* K2S (Fm-3m): HSEsol calculated E_g 3.2 eV
* Sb8SeS11 (Pm): LDA calculated E_g 1.0 eV
* WMoSe4 (Pmmn), 2D sheet, 2L: PBE+D3(BJ) calculated E_g 1.2 eV; vs measured: Mo0.5W0.5Se2 (monolayer, P63/mmc): optical gap 1.65 eV (monolayer, 12 K, photoluminescence)
* Bi2Sb2SeTe5 (Pm), 2D sheet, 2L: HSE06@PBE calculated E_g 0.7 eV
* HfSn3Se8 (P2/m): PBE+D3(BJ) calculated E_g 0.0 eV
* TiSi (Fm-3m), (110) surface, 9.0 Å film: PBE calculated E_g 0.0 eV; vs measured: bulk TiSi (Pnma): band gap 0 eV (metallic, no gap)
* naquite (FeSi), (001) facet, slab thickness = 4.4 Å: PBEsol calculated E_g 0.0 eV; vs measured: bulk FeSi (B20 cubic chiral, P213): band gap 0.06 eV (single crystal, electrical resistivity)
* WAs(10-10) surface (P6_3mc), slab thickness = 7.9 Å: revPBE calculated E_g 0.0 eV